Computed values

yttrium scandium indium nitride Y2ScInN4 in Pmm2, no. 25 / PBEsol / B0: 180 GPa
In2Al2N3Sb in Pmm2, no. 25 / r2SCAN / mass density: 5.140 g/cc / mean nearest-neighbour distance: 2.065 Å / a: 3.185 Å / lattice parameter b: 3.321 Å / lattice parameter c: 13.67 Å / avg. NN distance at the Sb site (4 neighbors): 2.973 Å
Te2Se in R3m, no. 160, biaxially strained by -2.4% in the (0001) plane / rev-vdW-DF2 (remark: without LO-TO splitting) / highest-frequency Γ mode without LO–TO splitting: 204 cm^-1
BNbO4 in F-43m, no. 216 / LDA / cell volume per atom: 17.9 Å^3/atom; vs experiment: BNbO4 (I41/amd): volume 8.81 Å³/atom (diffraction)
strontium hafnium sulfide Sr2Hf3S8 in C2/m, no. 12, under 4 GPa / LDA / computed electronic band gap: 1.43 eV
MgHg3Zn2S2Se4 in P1, no. 1 / HSE06 / cell volume per atom: 25.4 Å^3/atom
LaRhPoO6 in P312, no. 149 / PET-MAD-S 1.6 (machine-learned potential) / cell volume per atom: 14.5 Å^3/atom
molybdenum diarsenide (MoAs2) in C2/m, no. 12 / LDA (remark: without LO-TO splitting) / highest-frequency Γ mode without LO–TO splitting: 318 cm^-1
MgPbSSe in C2/m, no. 12 / GAM / formation energy from the elements: -0.56 eV/atom
SnHg2TeSSe in P21, at 2 GPa / MACE-MPA-0 (machine-learned potential) / cell volume per atom: 25.9 Å^3/atom
Pt5Ga intermetallic in C2/m, no. 12 / r2SCAN / lowest optical phonon frequency at Γ (imaginary shown as negative): 37.30 cm^-1
Hg7Sn in Fm-3m / r2SCAN+SOC / computed electronic band gap: 0.00 eV
cadmium mercury zinc telluride CdHgZn2Te4 in P-42m, no. 111 / PET-MAD-S 1.6 (machine-learned potential) / formation energy from the elements: -0.49 eV/atom
Ti3MoIr2 in Cmmm, +1% biaxial strain in the (001) plane / HSE06 (remark: without LO-TO splitting) / highest-frequency Γ mode without LO–TO splitting: 302 cm^-1
lithium tantalum bismuth oxide Li2TaBiO6 in R3, no. 146 / r2SCAN (remark: without LO-TO splitting) / highest-frequency Γ mode without LO–TO splitting: 792 cm^-1
ordered W0.75Mo0.25 in P4/nmm, no. 129 / PBEsol / intrinsic resistivity at 300 K: 5.7 uOhm cm